Crystal & Space group & System & Method & Remark & Result & expt. \\
\hline
TiPtRhZn & I$\bar{4}$m2 & - & PBEsol & - & bulk elastic modulus 217 GPa & - \\
EuAgBi & P63mc & - & vdW-DF-cx+U & - & atomic volume 27 Å³ per atom & EuAgBi (P63/mmc): volume 27.94 Å³/atom (diffraction) \\
Ba$_2$CrO$_4$ & I4/mmm & - & r2SCAN & without LO-TO splitting & highest optical phonon frequency at Γ 481 cm^-1 & - \\
Pb2SeTe & Pmm2 & +2.4% uniaxial strain along [010] & GFN1-xTB (tight binding) & - & lowest Γ-point phonon frequency excluding acoustic modes (imaginary reported as negative) -80.07 cm^-1 & - \\
RhNi$_2$AgAl$_4$ & P4/mmm & - & HISS+SOC & - & N(E) within ~0.2 eV of E$_F$ 0.294 states/eV per atom & - \\
Ra4AsP3H4 & R3m & - & TM & - & ΔE$_f$ -0.7 eV/atom & - \\
CdCuTeF & P4/nmm & - & PET-MAD-S 1.6 (machine-learned potential) & - & single-crystal elastic constant C11 143.2 GPa; single-crystal elastic constant C12 74.80 GPa; single-crystal elastic constant C13 75.16 GPa; single-crystal elastic constant C33 122.2 GPa; single-crystal elastic constant C44 6.32 GPa & - \\
PdNO$_2$F$_6$ & Cmmm & at p = 1.5 GPa & rVV10 & without LO-TO splitting & highest optical phonon frequency at Γ 2312 cm^-1 & - \\